{"formula": "AcMg2Al2", "sg": "I4/mmm", "xc": "DFT (PBEsol)", "magnetic moment [μB/atom]": 0.00}
{"formula": "As₂Pd₃Se₄", "sg": "C2/c", "case": "temperature: 600, bands: hse06, carriers: electrons, doping: 19", "xc": "phonons at Γ and the response to a field (r2SCAN+rVV10)", "static dielectric constant used in AMSET": 17.6, "effective POP energy [meV]": 18}
{"formula": "Se₂Si", "sg": "I4̄2d", "xc": "r2SCAN meta-GGA", "formation energy from the elements [eV atom⁻¹]": -0.51, "expt.": "Se2Si (phase not stated): formation enthalpy = -177.6 kJ/mol (single crystal, 298.15 K, fluorine combustion calorimetry)"}
{"formula": "pseudobrookite-type O₅Sc₂Ti", "xc": "r2SCAN meta-GGA", "ion-clamped dielectric constant": 4.44, "min. optical phonon freq. (Γ point) [cm-1]": 102, "highest zone-centre phonon wavenumber with the longitudinal-optical (LO) correction [cm-1]": 861, "lowest polar phonon frequency [cm-1]": 144, "static birefringence": 1.57}
{"formula": "CaNa₉O₁₄PdSc₄Tl", "sg": "P1̄", "xc": "r2SCAN meta-GGA", "atomic volume [Å^3/atom]": 12.7}
{"formula": "platinum silicide (Pt₅Si₃)", "sg": "Pbam", "xc": "r2SCAN meta-GGA", "mass per unit volume [g/cm3]": 14.55, "decomposition energy (negative if stable) [meV atom⁻¹]": 202, "cohesion energy [eV atom⁻¹]": 5.85, "DOS(E_F) [per eV per atom]": 0.25}
{"formula": "thallium indium aluminum arsenide (TlInAl₂As₄)", "sg": "I4̄", "xc": "r2SCAN+rVV10", "magnetic moment [μB/atom]": 0.00}
{"formula": "gallium aluminum nitride (GaAl₄N₅)", "sg": "I4̄m2", "case": "temperature: 300, grain: 20", "xc": "Boltzmann equation in PET-MAD, on a structure that the potential relaxed and DFT didn't", "directionally averaged lattice contribution to the thermal conductivity at room temperature (MLFF + BTE) [W/(m K)]": 120.81, "BTE-calculated κ_latt in the direction of easiest heat flow at room temperature (ML interatomic potential) [W/(m K)]": 147.86, "Boltzmann-transport lattice thermal conductivity κ_l along the poorest-conducting direction at room temperature from a machine-learned force field [W/(m K)]": 66.70, "ratio of κ_L along the most conductive direction to that along the least conductive at room temperature (Boltzmann transport, ML interatomic potential)": 2.22, "orientation-averaged phonon thermal conductivity at room temperature excluding phonon-isotope scattering (BTE with MLIP force constants) [W/(m K)]": 124.79, "average phonon broadening relative to mode frequency at room temperature from the BTE with a machine-learning force field [%]": 0.23}
{"formula": "AsMg₂P₃Sn₂", "sg": "C2", "xc": "r2SCAN+rVV10", "B_0 [GPa]": 62}
{"formula": "SSiTe", "sg": "I2₁2₁2₁", "case": "temperature: 300", "xc": "Boltzmann equation in r2SCAN+rVV10", "direction-averaged lattice thermal conductivity κ_L at room temperature from dispersion-corrected r2SCAN [W/(m K)]": 3.8, "worst-direction phonon thermal conductivity k_ph at room temperature (Boltzmann transport, r2SCAN) [W/(m K)]": 3.12, "lattice thermal conductivity anisotropy ratio κ_max/κ_min at room temperature (BTE, r2SCAN)": 1.55, "average phonon linewidth-to-frequency ratio at room temperature from the Boltzmann transport equation with r2SCAN [%]": 0.95, "proportion of κ_L due to wave-like phonon tunnelling at room temperature (Boltzmann equation, r2SCAN) [%]": 1.37}
{"formula": "I₄O₁₁Rb₂", "sg": "P6₃", "xc": "HSEsol", "atomic volume [Å^3/atom]": 17.3}
{"formula": "zinc cobalt manganese nitride (Zn₂CoMn₉N₁₂)", "sg": "P3m1", "xc": "r2SCAN, harmonic", "largest vibrational wavenumber at the Brillouin-zone centre (r2SCAN, LO shift omitted) [cm-1]": 578, "frequency of the most unstable phonon mode from r2SCAN (negative, or 0 if all modes are stable) [cm-1]": -106, "min ω_opt(Γ) (r2SCAN, < 0 if imaginary) [cm-1]": 94, "highest phonon frequency calculated with r2SCAN [cm-1]": 591, "lowest phonon frequency at cell-doubling wave vectors from r2SCAN (negative values denote imaginary modes) [cm-1]": -106}
{"formula": "BaK₆Na₂O₁₂PdSc₄", "sg": "P1̄", "xc": "r2SCAN meta-GGA", "atomic volume [Å^3/atom]": 14.9}
{"formula": "magnesium cadmium zinc arsenide (MgCdZn₂As₄)", "sg": "P2₁", "xc": "r2SCAN meta-GGA", "formation energy from the elements [eV atom⁻¹]": -0.26}
{"formula": "AlAsO₄", "sg": "P2/c", "xc": "r2SCAN meta-GGA", "magnetic moment [μB/atom]": 0.00}
{"formula": "magnesium scandium sulfide (MgSc₂S₄)", "sg": "Fd3̄m", "case": "(311) surface", "xc": "r2SCAN+rVV10", "specific surface energy [J/m^2]": 0.94}
{"formula": "gadolinium titanium niobium oxide (Gd₉Ti₆NbO₂₈)", "sg": "P1", "xc": "HSE06 hybrid DFT", "calculated band-gap energy [eV]": 4.47}
{"formula": "As₁₀O₁₂S₁₂", "sg": "R3̄m", "case": "gap: HSE06, wavelength: 589, thickness: 500", "xc": "an independent-particle absorption spectrum (r2SCAN, shifted to HSE06's gap)", "calculated absorption onset relative to the band gap [eV]": 0.61, "589 nm refractive index": 2.19, "double refraction for 589 nm light": 0.009}
{"formula": "cadmium aluminum sulfide (CdAl₂S₄)", "sg": "Pc", "xc": "r2SCAN meta-GGA", "G-modulus [GPa]": 23, "modulus of elasticity in tension [GPa]": 57}
{"formula": "Cu2BeSnTe4", "sg": "I-4", "xc": "strained cells' levels (r2SCAN, without spin-orbit coupling)", "CBM deformation potential E_def [eV]": 3.3}
{"formula": "indium oxide (InO)", "sg": "I4/mmm", "case": "temperature: 300, mass of: O, mass: 64.0", "xc": "Boltzmann equation in r2SCAN, with O's mass set to 64", "share of κ_lat due to interband phonon tunnelling at room temperature (r2SCAN, Boltzmann equation, mass substitution on one element) [%]": 1.37, "Γ_4ph/Γ_total of heat-carrying phonons at room temperature (r2SCAN, BTE, mass of one element changed) [%]": 6.9, "phonon MFP at 50% κ_L accumulation at room temperature from the r2SCAN BTE with the atomic mass of one element modified [nm]": 93.0, "a-axis lattice thermal conductivity κ_lat at room temperature with mass substitution on one element (r2SCAN, phonon BTE) [W/(m K)]": 20.37, "b-axis lattice thermal conductivity at room temperature (BTE, r2SCAN) with the atomic mass of one element changed [W/(m K)]": 20.37, "κ_L along c at room temperature (r2SCAN BTE, mass of one atomic species changed) [W/(m K)]": 14.11}
{"formula": "indium chromium sulfide (InCrS₃)", "sg": "R3c", "xc": "r2SCAN meta-GGA", "remark": "the magnetic order is undecided", "magnetic moment [μB/atom]": 0.60}
{"formula": "cubic perovskite KO₃Ta", "case": "temperature: 300, grain: 20", "xc": "r2SCAN meta-GGA", "lattice thermal conductivity along the most conductive direction at room temperature (BTE, r2SCAN) [W/(m K)]": 9.92, "average lattice thermal conductivity κ_L at room temperature without isotope scattering (Boltzmann transport equation, r2SCAN) [W/(m K)]": 9.97, "four-phonon scattering rate of heat-carrying phonons normalized to their total rate at room temperature (Boltzmann equation, r2SCAN functional) [%]": 26.0, "r2SCAN BTE mean free path Λ_50 at 50% thermal conductivity accumulation at room temperature [nm]": 6.0, "lattice thermal conductivity along the a axis at room temperature from the Boltzmann transport equation with r2SCAN [W/(m K)]": 9.92, "r2SCAN lattice thermal conductivity κ_L in the b direction at room temperature from the phonon Boltzmann equation [W/(m K)]": 9.92, "expt.": "thermal conductivity = 13.1 W/(m K) (300 K)"}
{"formula": "La₄O₄Se₃", "sg": "Amm2", "xc": "r2SCAN+rVV10", "atomic volume [Å^3/atom]": 20.9, "expt.": "volume = 21.19 Å³/atom (diffraction)"}